trigonal GeSb₄Se₇ (space group P3̄m1), point defect Cl(Se) (site 3 of 4), 1-in-28 replacement by LDA (remark: doubtful) -> total spin magnetic moment of the cell 0.011 μ_B, max. atomic spin moment ms 0.001 μ_B
trigonal Hf₃RhCu₂Al₃ (space group P31m), point defect Ru(Rh), 1-in-6 replacement by r2SCAN -> ΔE_sub 0.99 eV
monoclinic Zr₂AuC (space group P2₁/m), point defect V(Au)⁰, 32 atoms/cell by HSE12 -> density of states N(E) averaged over approximately EF ± 0.4 eV 0.370 states/eV per atom
rhombohedral Ca₃WO₆ (tricalcium tungstate) (space group R3̄), vanadium substituting for W (site 1 of 2), 1-in-4 replacement by SCAN+rVV10 -> total spin magnetic moment of the cell 1 μ_B, max. atomic spin moment ms 0.139 μ_B
tetragonal V₅Cr₄(110) surface (space group I4/mmm), 18.4 Å slab by LDA -> density of states N(E) averaged over approximately EF ± 0.2 eV 1.018 states/eV per atom
LiEuO2 (space group Pnma), (100) surface, 16.9 Å film by r2SCAN -> max. atomic spin moment ms 6.053 μ_B
hexagonal Zr₄GaSnC₂ (space group P6̄m2) by PBEsol -> density of states N(E) averaged over approximately EF ± 0.2 eV 0.301 states/eV per atom, Hill shear modulus 95.75 GPa, E_VRH 233.9 GPa, C11 272.4 GPa, C12 75.64 GPa, C13 79.07 GPa
rhombohedral Ni₆Zn₈Ga (space group R3̄) by PBEsol -> density of states N(E) averaged over approximately EF ± 0.4 eV 0.514 states/eV per atom, Hill shear modulus 42.41 GPa, E_VRH 114.8 GPa, C11 195.5 GPa, C12 112.8 GPa, C13 73.11 GPa
tetragonal Mg₂Au₂Ag(101) surface (space group P4/mbm), 11.9 Å slab by PBEsol+D3(BJ) -> work function 3.86 eV
orthorhombic InAl₂P₂Sb(010) surface (space group Imm2), 12.4 Å slab by HSE06 -> mean NN distance 2.454 Å, film thickness (nucleus to nucleus) 11.22 Å, closest atom–atom distance 2.345 Å
cubic Y₃Fe₄Ga₄(001) surface (space group I4̄3m), 7.3 Å slab by PBEsol -> surface energy per unit area 1.70 J/m^2
rhombohedral BaMg₂Au(112̄0) surface (space group R3m), 7.2 Å slab by r²SCAN+SOC -> density of states N(E) averaged over approximately EF ± 0.2 eV 0.601 states/eV per atom
smirnite (Bi₂TeO₅), vanadium substituting for Te, 1-in-4 replacement by r²SCAN+D3(BJ) -> calculated largest Eg near the Fermi energy 2.011 eV, calculated E_gap (HOMO-LUMO) 0.888 eV [expt.: undoped Bi2TeO5 (Aem2): band gap = 3.21 eV]
tetragonal TaNbRu₆ (space group I4/mmm), point defect Pb(Ta), 1-in-4 replacement by r2SCAN -> length of lattice vector a 5.497 Å, unit-cell edge length c 15.53 Å, ⟨d⟩ from the doped site to its 12 NNs 2.799 Å, ΔV/V (per-atom volumes) 1.031 %
rhombohedral MgSn₄Te₅ (space group R3̄m) by PET-MAD-S 1.6 (machine-learned potential) (remark: without LO-TO splitting) -> highest optical phonon frequency at Γ 199 cm⁻¹
rhombohedral La₂Pt₆PdB (space group R3̄m), point defect Ba(La), 1-in-8 replacement by HISS -> density of states N(E) averaged over approximately EF ± 0.4 eV 0.399 states/eV per atom
monoclinic Pb₇S₃SeTe₃ (space group Cm), point defect Bi(Pb) (site 4 of 7), 1-in-21 replacement by r²SCAN+rVV10+SOC (remark: doubtful: it includes the strain energy of another functional's geometry) -> ΔE_sub 0.95 eV
rhombohedral Sc₄PtCu₂Ga (space group R3̄m) by vdW-DF3-opt2 -> calculated band gap 0.00 eV
orthorhombic ZrPtPd₂(001) surface (space group Cmcm), 4.6 Å slab by PBEsol -> work function 4.89 eV
tetragonal LaZn₃Si (space group I4mm) by PBEsol -> density of states N(E) averaged over approximately EF ± 0.2 eV 0.279 states/eV per atom, Hill shear modulus 57.26 GPa, E_VRH 141.4 GPa, C11 154.2 GPa, C12 48.89 GPa, C13 64.98 GPa
orthorhombic CdHg₃Zn₄Te₈ (space group Pmm2) by HSE06 -> calculated largest Eg near the Fermi energy 1.018 eV, calculated E_gap (HOMO-LUMO) 1.018 eV
TaCoNiSi3 (space group R3m), (11-20) surface, 3.9 Å film by HSE12s -> work function 4.46 eV
tetragonal AgCl (silver chloride) (space group P4₂/mnm), (110) slab, 7.5 Å slab by HISS (remark: doubtful: the cells may differ in a second way, such as a distortion that only some of them made, so their differences needn't come from the stated change) -> ionisation energy 7.70 eV [expt.: AgCl (Fm-3m): ionisation energy = 6 eV (photoemission threshold)]
monoclinic In₅AlP₂As₄ (space group Cm), point defect V(P)⁰ (next to 4 In), 36 atoms/cell by r²SCAN+SOC -> calculated largest Eg near the Fermi energy 0.266 eV, calculated E_gap (HOMO-LUMO) 0.000 eV